GGA-PBE run on KZnF3 fluoroperovskite finished: volume = 14.0 Å³/atom [experiment: volume = 13.29 Å³/atom (diffraction)]